Calculated properties

Q: What does DFT (PBEsol) give for rock-salt AlAs (Fm-3m)?
A: The cell parameter a is 5.251 angstrom, the ρ is 4.675 g/cc, the nearest-neighbor distance averaged over all atoms is 2.626 angstrom, the shortest bond length from As to its first coordination sphere is 2.626 angstrom and the longest As bond length in the first coordination shell is 2.626 angstrom.
In experiments on AlAs (cubic, F-43m), the density is 3.76 g/cm³ (300 K).

Q: What does DFT (PBEsol) give for TiO2-II (Pbcn, orthorhombic)?
A: The cell parameter a is 4.539 angstrom, the b is 5.497 angstrom, the c is 4.881 angstrom, the ρ is 4.356 g/cc and the nearest-neighbor distance averaged over all atoms is 1.869 angstrom.
As measured, TiO2 (Pbcn) has a = 4.531, b = 5.501, c = 4.906 Å (powder, on the paper's own axes) and a density of 4.33 g/cm³ (columbite TiO2-II).

Task: estimate the DFT (PBEsol) result for SrHfO3 (P4mm).
Answer: cell parameter a 4.094 angstrom, c 4.104 angstrom, ρ 7.583 g/cc, nearest-neighbor distance averaged over all atoms 2.185 angstrom and min. NN distance for Hf 2.024 angstrom
In the lab, SrHfO3 (orthorhombic perovskite, Pnma) shows a density of 7.6 g/cm³.

Task: estimate the PBE+D3(BJ) result for trigonal HfZrSnS6 (hafnium zirconium tin sulfide) (P3m1, trigonal) (+1% biaxial strain parallel to (0001)).
Answer: cell parameter a 3.668 angstrom, c 17.19 angstrom, ρ 4.815 g/cc, nearest-neighbor distance averaged over all atoms 2.565 angstrom, shortest bond length from Zr to its first coordination sphere 2.564 angstrom and longest Zr bond length in the first coordination shell 2.565 angstrom

Q: What does DFT (PBEsol) give for trigonal Te (P3121, trigonal)?
A: The cell parameter a is 4.313 angstrom, the c is 5.964 angstrom, the ρ is 6.615 g/cc and the nearest-neighbor distance averaged over all atoms is 2.912 angstrom.
When Te (P3121) is measured, a = 4.45, c = 5.91 Å (298 K) and the density is 6.25 g/cm³ (hexagonal-rhombohedral).

Q: What does r2SCAN meta-GGA give for FeB2 (Pnma) (-2% biaxial strain in the (010) plane)?
A: The cell parameter a is 4.697 angstrom, the b is 4.824 angstrom, the c is 3.641 angstrom, the ρ is 6.238 g/cc, the nearest-neighbor distance averaged over all atoms is 1.830 angstrom and the shortest bond length from B to its first coordination sphere is 1.739 angstrom.

Task: estimate the DFT (PBEsol) result for trigonal ordered W0.5Mo0.5N (P-3m1, trigonal) (-1% axial strain in the [0001] direction).
Answer: cell parameter a 2.839 angstrom, c 5.644 angstrom, ρ 12.97 g/cc, nearest-neighbor distance averaged over all atoms 2.161 angstrom, shortest bond length from W to its first coordination sphere 2.159 angstrom and longest W bond length in the first coordination shell 2.159 angstrom

Q: What does DFT (PBEsol) give for Li2SrSnS4 (I-42m) (at 2 GPa)?
A: The cell parameter a is 6.583 angstrom, the c is 7.639 angstrom, the ρ is 3.496 g/cc, the nearest-neighbor distance averaged over all atoms is 2.474 angstrom, the shortest bond length from Li to its first coordination sphere is 2.419 angstrom and the longest Li bond length in the first coordination shell is 2.419 angstrom.
Experiment gives Li2SrSnS4 (tetragonal, I-42m) at ambient pressure a density of 3.296 g/cm³ (calculated from X-ray cell). Experiment gives Li2SrSnS4 (I-42m) at ambient pressure a = 6.659, c = 7.918 Å (296 K, diffraction).

Task: estimate the r2SCAN meta-GGA result for hexagonal Ag-In compound AgIn (P-6m2, hexagonal).
Answer: cell parameter a 3.200 angstrom, c 4.638 angstrom, ρ 8.991 g/cc and nearest-neighbor distance averaged over all atoms 2.965 angstrom

Task: estimate the DFT (PBEsol) result for hexagonal ordered Sn1.5Ge1.5N4 (P-6, hexagonal).
Answer: cell parameter a 8.412 angstrom, c 3.243 angstrom, ρ 5.733 g/cc, nearest-neighbor distance averaged over all atoms 1.897 angstrom, shortest bond length from N to its first coordination sphere 1.837 angstrom and longest N bond length in the first coordination shell 2.089 angstrom

Task: estimate the DFT (PBE) result for tetragonal ordered Mg0.5Zn0.5Te (P-4m2, tetragonal) (+0.8% biaxial strain parallel to (110)).
Answer: cell parameter a 4.469 angstrom, c 6.440 angstrom, ρ 4.453 g/cc, nearest-neighbor distance averaged over all atoms 2.729 angstrom, shortest bond length from Mg to its first coordination sphere 2.808 angstrom and longest Mg bond length in the first coordination shell 2.808 angstrom

Task: estimate the r2SCAN meta-GGA result for rhombohedral PbCdSe2 (lead cadmium selenide) (R-3m, rhombohedral) (at 1 GPa).
Answer: cell parameter a 4.172 angstrom, c 20.45 angstrom, ρ 7.717 g/cc, nearest-neighbor distance averaged over all atoms 2.905 angstrom and ⟨d⟩ from the Cd site to its 6 NNs 2.857 angstrom

Q: What does DFT (PBEsol) give for tetragonal La2RuAlO6 (lanthanum ruthenium aluminum oxide) (I4/m, tetragonal) (-0.5% biaxial strain parallel to (001))?
A: The cell parameter a is 5.390 angstrom, the c is 7.846 angstrom, the ρ is 7.311 g/cc, the nearest-neighbor distance averaged over all atoms is 2.015 angstrom, the shortest bond length from Al to its first coordination sphere is 1.875 angstrom and the longest Al bond length in the first coordination shell is 1.901 angstrom.

Q: What does DFT-LDA give for ZrIr4Zn (F-43m) (at 4.5 GPa)?
A: The cell parameter a is 7.209 angstrom, the ρ is 16.41 g/cc, the nearest-neighbor distance averaged over all atoms is 2.688 angstrom, the shortest bond length from Zn to its first coordination sphere is 2.988 angstrom, the longest Zn bond length in the first coordination shell is 3.122 angstrom and the volume change is -1.601 %.

Task: estimate the PBE+U result for monoclinic Cr4OF11 (C2, monoclinic).
Answer: cell parameter a 9.369 angstrom, b 5.114 angstrom, c 8.772 angstrom and cell angle beta (conventional cell) 107.4 °

Q: What does DFT (PBEsol) give for rhombohedral BaTiO3 (-0.8% axial strain in the [0001] direction)?
A: The cell parameter a is 5.663 angstrom, the c is 6.900 angstrom, the ρ is 6.061 g/cc, the nearest-neighbor distance averaged over all atoms is 2.063 angstrom, the shortest bond length from O to its first coordination sphere is 1.888 angstrom and the longest O bond length in the first coordination shell is 1.888 angstrom.
Experimentally, unstrained BaTiO3 (R3m) has a = 5.655, c = 6.955 Å (diffraction). Experimentally, unstrained BaTiO3 (tetragonal, P4mm) has a density of 6000 kg/m³.

Task: estimate the DFT (PBE) result for monoclinic InGaAl2N4 (indium gallium aluminum nitride) (Cm, monoclinic) (+3% axial strain in the [001] direction).
Answer: cell parameter a 12.04 angstrom, b 3.221 angstrom, c 11.65 angstrom, ρ 4.947 g/cc, nearest-neighbor distance averaged over all atoms 1.948 angstrom and shortest bond length from Ga to its first coordination sphere 1.926 angstrom

Q: What does DFT (PBE) give for hexagonal TiCoGe (titanium cobalt germanide) (P-62m, hexagonal) (-0.75% biaxial strain parallel to (0001))?
A: The cell parameter a is 6.130 angstrom, the c is 3.784 angstrom, the ρ is 7.258 g/cc, the nearest-neighbor distance averaged over all atoms is 2.461 angstrom, the shortest bond length from Ge to its first coordination sphere is 2.375 angstrom and the longest Ge bond length in the first coordination shell is 2.663 angstrom.
As measured, unstrained TiCoGe (Fe2P type, P-62m) has a = 6.222, c = 3.728 Å.

Task: estimate the DFT (PBEsol) result for PtPdAu2 (P2/m) (-0.75% uniaxial strain along [100]).
Answer: cell parameter a 4.840 angstrom, b 2.826 angstrom, c 13.84 angstrom, ρ 18.30 g/cc, nearest-neighbor distance averaged over all atoms 2.801 angstrom and shortest bond length from Pd to its first coordination sphere 2.800 angstrom

Task: estimate the DFT (PBEsol) result for orthorhombic Na2SnO2 (sodium tin oxide) (P212121, orthorhombic).
Answer: cell parameter a 5.116 angstrom, b 6.623 angstrom, c 9.651 angstrom, ρ 3.995 g/cc and nearest-neighbor distance averaged over all atoms 2.152 angstrom

Task: estimate the DFT (PBE) result for DyV2B2 (Fddd).
Answer: cell parameter a 6.683 angstrom, b 9.272 angstrom and c 9.335 angstrom

Q: What does DFT (PBE) give for BaCaTi2O6 (Pmm2)?
A: The cell parameter a is 3.881 angstrom, the b is 7.778 angstrom, the c is 4.296 angstrom, the ρ is 4.727 g/cc and the nearest-neighbor distance averaged over all atoms is 2.021 angstrom.

Q: What does DFT-LDA give for C11b NbSi2 (I4/mmm) (+0.5% biaxial strain in the (001) plane)?
A: The cell parameter a is 3.260 angstrom, the c is 8.143 angstrom, the ρ is 5.720 g/cc, the nearest-neighbor distance averaged over all atoms is 2.671 angstrom, the shortest bond length from Nb to its first coordination sphere is 2.679 angstrom and the longest Nb bond length in the first coordination shell is 2.707 angstrom.
Experimentally, unstrained NbSi2 (CrSi2 type, P6222) has a density of 5.65 g/cm³ (from lattice parameters).

Task: estimate the DFT (PBE) result for Cu2ZnSnS4 (I-42m) (+1.5% uniaxial strain along [001]).
Answer: cell parameter a 5.434 angstrom, c 11.12 angstrom, ρ 4.444 g/cc, nearest-neighbor distance averaged over all atoms 2.347 angstrom, shortest bond length from Zn to its first coordination sphere 2.378 angstrom and longest Zn bond length in the first coordination shell 2.378 angstrom
When unstrained Cu2ZnSnS4 (I-42m) is measured, a = 5.434, c = 10.856 Å (single crystal, single-crystal diffraction). When unstrained Cu2ZnSnS4 (kesterite, I-42m) is measured, the density is 4.567 g/cm³ (powder, X-ray density, X-ray diffraction).